First-principles data

When Ga3Al5N7As [P3m1] is calculated with r2SCAN, the calculated density is 4.325 g/cc, the average nearest-neighbour interatomic distance is 1.932 angstrom, the a-axis lattice constant is 3.107 angstrom, the lattice parameter c is 23.74 angstrom and the mean distance between the arsenic site and the 4 closest atoms is 2.954 angstrom. When GaLiSe4Zn2 [Amm2] is calculated with r2SCAN, the calculated density is 4.740 g/cc, the average nearest-neighbour interatomic distance is 2.390 angstrom, the a-axis lattice constant is 3.993 angstrom, the b lattice parameter is 8.092 angstrom, the lattice parameter c is 11.35 angstrom and the mean distance between the lithium site and the 4 closest atoms is 2.438 angstrom. We ran r2SCAN on BaBiS3 [Pm-3m] and found that its calculated density is 5.179 g/cc, its average nearest-neighbour interatomic distance is 2.824 angstrom, its a-axis lattice constant is 5.216 angstrom and its mean distance between the sulfur site and the 2 closest atoms is 2.608 angstrom. We ran r2SCAN on LuNi2Ru6Sc3 [R3m] and found that its calculated density is 9.075 g/cc, its average nearest-neighbour interatomic distance is 2.692 angstrom, its a-axis lattice constant is 5.114 angstrom, its lattice parameter c is 25.05 angstrom and its mean distance between the lutetium site and the 16 closest atoms is 3.042 angstrom. When CoReSi [P-62m] is calculated with PBEsol, the calculated density is 12.65 g/cc, the average nearest-neighbour interatomic distance is 2.293 angstrom, the a-axis lattice constant is 5.760 angstrom, the lattice parameter c is 3.743 angstrom and the mean distance between the rhenium site and the 15 closest atoms is 2.745 angstrom. When HfO6PbSn2 [R3] is calculated with r²SCAN+rVV10, the calculated density is 6.862 g/cc, the average nearest-neighbour interatomic distance is 2.103 angstrom, the a-axis lattice constant is 5.431 angstrom, the lattice parameter c is 20.44 angstrom and the mean distance between the lead site and the 6 closest atoms is 2.183 angstrom. We ran r²SCAN+rVV10 on MnPtS4 [C2/m] and found that its calculated density is 5.570 g/cc, its average nearest-neighbour interatomic distance is 2.359 angstrom, its a-axis lattice constant is 12.42 angstrom, its b lattice parameter is 3.462 angstrom, its lattice parameter c is 5.958 angstrom and its angle β between the conventional lattice vectors a and c is 118.3 degrees. We ran PBEsol on Cu3RuTi2 [Cmmm] and found that its calculated density is 8.166 g/cc, its average nearest-neighbour interatomic distance is 2.520 angstrom, its a-axis lattice constant is 3.601 angstrom, its b lattice parameter is 11.02 angstrom, its lattice parameter c is 3.969 angstrom and its mean distance between the ruthenium site and the 8 closest atoms is 2.579 angstrom. When Se4Te2Zr3 [C2/m] is calculated with r²SCAN+D3(BJ), the calculated density is 5.641 g/cc, the average nearest-neighbour interatomic distance is 2.733 angstrom, the a-axis lattice constant is 14.64 angstrom, the b lattice parameter is 3.856 angstrom, the lattice parameter c is 9.168 angstrom and the angle β between the conventional lattice vectors a and c is 106.1 degrees. We ran HSE06 on K2AgF3 [P-3m1] and found that its calculated density is 3.752 g/cc, its average nearest-neighbour interatomic distance is 2.597 angstrom, its a-axis lattice constant is 3.724 angstrom, its lattice parameter c is 8.956 angstrom and its mean distance between the potassium site and the 6 closest atoms is 2.660 angstrom. When C13H10N4Te5 [C2] is calculated with r²SCAN+D3(BJ), the calculated density is 3.031 g/cc, the average nearest-neighbour interatomic distance is 1.298 angstrom, the a-axis lattice constant is 19.31 angstrom, the b lattice parameter is 6.644 angstrom, the lattice parameter c is 7.855 angstrom and the angle β between the conventional lattice vectors a and c is 110.7 degrees. When CrFe2S4 [Cm] is calculated with r2SCAN (remark: doubtful: the cells may be in different spin or electronic states, so their differences needn't come from the stated change), the calculated density is 4.180 g/cc, the average nearest-neighbour interatomic distance is 2.382 angstrom, the a-axis lattice constant is 12.44 angstrom, the b lattice parameter is 3.495 angstrom, the lattice parameter c is 6.038 angstrom and the angle β between the conventional lattice vectors a and c is 117.9 degrees. When Ca2O6SnTa [R3] is calculated with PBEsol, the calculated density is 5.975 g/cc, the average nearest-neighbour interatomic distance is 2.073 angstrom, the a-axis lattice constant is 5.637 angstrom, the lattice parameter c is 14.42 angstrom and the mean distance between the tin site and the 6 closest atoms is 2.245 angstrom. When Cd3PbS3Se [Amm2] is calculated with PBEsol, the calculated density is 5.344 g/cc, the average nearest-neighbour interatomic distance is 2.575 angstrom, the a-axis lattice constant is 4.223 angstrom, the b lattice parameter is 8.852 angstrom, the lattice parameter c is 11.96 angstrom and the mean distance between the lead site and the 4 closest atoms is 2.792 angstrom. When Cs6H4ClF [C2/m] is calculated with HSE06, the calculated density is 3.497 g/cc, the average nearest-neighbour interatomic distance is 3.178 angstrom, the a-axis lattice constant is 23.71 angstrom, the b lattice parameter is 4.565 angstrom, the lattice parameter c is 7.971 angstrom and the angle β between the conventional lattice vectors a and c is 109.6 degrees. Experimentally, CuIn2O4 (I4/mmm) has a = 3.957, c = 12.08 Å (diffraction). We ran PBEsol on CuIn2O4 [I4/mmm] and found that its calculated density is 7.389 g/cc, its average nearest-neighbour interatomic distance is 2.060 angstrom, its a-axis lattice constant is 3.793 angstrom, its lattice parameter c is 11.16 angstrom and its mean distance between the indium site and the 8 closest atoms is 2.368 angstrom. When cubic double perovskite AlO6Sr2Ta (+1% equibiaxial strain in (110)) is calculated with r2SCAN, the calculated density is 6.627 g/cc, the average nearest-neighbour interatomic distance is 2.093 angstrom, the shortest Al–X distance (X in the first shell) is 1.917 angstrom, the longest Al–X distance (X = first-shell neighbor) is 1.940 angstrom and the lattice strain Δd/d_0 of the (110) planes is -0.580 %. When BeFe2Si [Fm-3m] is calculated with PBEsol, the calculated density is 6.482 g/cc, the average nearest-neighbour interatomic distance is 2.313 angstrom, the a-axis lattice constant is 5.342 angstrom and the mean distance between the beryllium site and the 8 closest atoms is 2.313 angstrom. When Ba6MgO2Pb [Fm-3m] (+2% equibiaxial strain in (001)) is calculated with r2SCAN, the calculated density is 5.215 g/cc, the average nearest-neighbour interatomic distance is 2.999 angstrom, the shortest Ba–X distance (X in the first shell) is 2.715 angstrom, the longest Ba–X distance (X = first-shell neighbor) is 2.823 angstrom and the lattice strain Δd/d_0 of the (001) planes is -1.896 %. When KPZn [P-6m2] is calculated with HSE06, the calculated density is 3.023 g/cc, the average nearest-neighbour interatomic distance is 2.736 angstrom, the a-axis lattice constant is 4.082 angstrom, the lattice parameter c is 5.156 angstrom and the mean distance between the potassium site and the 12 closest atoms is 3.493 angstrom. We ran r2SCAN on HfRh8Zn3 [P3m1] and found that its calculated density is 10.87 g/cc, its average nearest-neighbour interatomic distance is 2.600 angstrom, its a-axis lattice constant is 5.064 angstrom, its lattice parameter c is 8.236 angstrom and its mean distance between the zinc site and the 16 closest atoms is 2.991 angstrom. We ran PBEsol on RuCo3NiAg3 [P1] (P1 order with 53% unlike pairs) and found that its calculated density is 10.37 g/cc, its average nearest-neighbour interatomic distance is 2.471 angstrom, its a-axis lattice constant is 4.886 angstrom, its b lattice parameter is 5.256 angstrom and its lattice parameter c is 8.852 angstrom. We ran r2SCAN on CoPtSi4Ti2 [Pm] and found that its calculated density is 6.771 g/cc, its average nearest-neighbour interatomic distance is 2.418 angstrom, its a-axis lattice constant is 5.871 angstrom, its b lattice parameter is 2.917 angstrom, its lattice parameter c is 6.617 angstrom and its angle β between the conventional lattice vectors a and c is 90.34 degrees. As measured, AgBiTe2 (phase not stated) has a density of 8.14 g/cm³ (X-ray density). When AgBiTe2 [P4/mmm] is calculated with PBEsol, the calculated density is 8.335 g/cc, the average nearest-neighbour interatomic distance is 3.052 angstrom, the a-axis lattice constant is 4.321 angstrom, the lattice parameter c is 6.105 angstrom and the shortest interatomic distance involving Bi is 3.052 angstrom.